{"compound": "CrMoP₂", "space_group": "P6̄m2", "system": "spin polarization neglected", "method": "r²SCAN", "mean atomic volume [Å3/atom]": 13.3}
{"compound": "PbHg₄Li₅Sb₃", "space_group": "P4̄3m", "method": "r²SCAN+rVV10", "mean atomic volume [Å3/atom]": 23.5}
{"compound": "Bi₅Ru₃", "space_group": "P2₁/m", "method": "r²SCAN+rVV10", "mean atomic volume [Å3/atom]": 26.2}
{"compound": "Gd3O4", "space_group": "P-3m1", "method": "r²SCAN", "mean atomic volume [Å3/atom]": 15.3}
{"compound": "Ba₂LuO₅", "space_group": "P2₁/c", "method": "HSE", "mean atomic volume [Å3/atom]": 17.2}
{"compound": "Ag₂Ca₂SiO₅", "space_group": "C2", "method": "r²SCAN", "mean atomic volume [Å3/atom]": 15.4}
{"compound": "Cu3InO3", "space_group": "P2/c", "method": "r²SCAN+rVV10", "mean atomic volume [Å3/atom]": 12.8}
{"compound": "B2 CoAl", "space_group": "Pm-3m", "method": "r²SCAN", "mean atomic volume [Å3/atom]": 11.4}
{"compound": "NbAg₂O₃", "space_group": "C2/m", "method": "r²SCAN", "mean atomic volume [Å3/atom]": 15.3}
{"compound": "AlCa₃As₃", "space_group": "Cmce", "method": "r²SCAN", "mean atomic volume [Å3/atom]": 25.2}
{"compound": "Sr2ZrSe4", "space_group": "P21/c", "method": "r²SCAN", "mean atomic volume [Å3/atom]": 27.9}
{"compound": "dilithium peroxide", "space_group": "Immm", "method": "r²SCAN", "mean atomic volume [Å3/atom]": 8.4, "observed": "Li2O2 (P63/mmc): volume = 8.47 Å³/atom (diffraction)"}
{"compound": "dicobalt boride", "space_group": "Pnma", "method": "r²SCAN", "mean atomic volume [Å3/atom]": 8.7, "observed": "Co2B (I4/mcm): volume = 8.85 Å³/atom (diffraction)"}
{"compound": "InPtS₄", "space_group": "P3̄m1", "method": "r²SCAN+rVV10", "mean atomic volume [Å3/atom]": 20.3}
{"compound": "caesium antimony iodide", "space_group": "P3̄m1", "method": "HSEsol", "mean atomic volume [Å3/atom]": 44.9, "observed": "volume = 46.04 Å³/atom (diffraction)"}
{"compound": "beta-tellurium(IV) oxide", "method": "r²SCAN", "mean atomic volume [Å3/atom]": 15.9, "observed": "volume = 15.36 Å³/atom (diffraction)"}
{"compound": "GaFe₃O₆", "space_group": "R3", "method": "HSE", "mean atomic volume [Å3/atom]": 10.0}
{"compound": "CrMoTaC", "space_group": "P6₃mc", "method": "r²SCAN", "mean atomic volume [Å3/atom]": 14.1}
{"compound": "Al₄Ni₃NaO₁₂", "space_group": "Amm2", "method": "r²SCAN", "mean atomic volume [Å3/atom]": 10.6}
{"compound": "Al₃NTe₃", "space_group": "P3̄m1", "method": "r²SCAN+rVV10", "mean atomic volume [Å3/atom]": 25.0}
{"compound": "Mg3O2Se", "space_group": "P63/mcm", "method": "r²SCAN+rVV10", "mean atomic volume [Å3/atom]": 17.6}
{"compound": "ZnCdMgO₃", "space_group": "Pna2₁", "method": "r²SCAN", "mean atomic volume [Å3/atom]": 13.1}
{"compound": "PdCuTe₃", "space_group": "P3̄m1", "method": "r²SCAN+rVV10", "mean atomic volume [Å3/atom]": 24.2}
{"compound": "Sr7Bi8Ru6O42", "space_group": "P3", "method": "r²SCAN", "mean atomic volume [Å3/atom]": 15.1}
{"compound": "CdAu2GeTe4", "space_group": "I-42m", "method": "r²SCAN", "mean atomic volume [Å3/atom]": 31.6}
{"compound": "cupric pyrophosphate", "space_group": "Cmcm", "method": "r²SCAN+rVV10", "mean atomic volume [Å3/atom]": 11.3, "observed": "Cu2P2O7 (C2/m): volume = 10.91 Å³/atom (diffraction)"}
{"compound": "Zn₂TeSe", "space_group": "Pna2₁", "method": "r²SCAN+rVV10", "mean atomic volume [Å3/atom]": 25.2}
{"compound": "TiAl₂InO₆", "space_group": "P3̄1m", "method": "r²SCAN+U", "mean atomic volume [Å3/atom]": 12.3}
{"compound": "IrCu₄O₄", "space_group": "I4/m", "method": "r²SCAN", "mean atomic volume [Å3/atom]": 13.3}
{"compound": "CdCuO₂", "space_group": "I4₁/amd", "method": "r²SCAN", "mean atomic volume [Å3/atom]": 11.8}
{"compound": "BeMn₂Si₃", "space_group": "P4mm", "method": "r²SCAN", "mean atomic volume [Å3/atom]": 10.5}
{"compound": "Mn₂Ti₄Ge₅", "space_group": "Ibam", "method": "r²SCAN", "mean atomic volume [Å3/atom]": 15.1}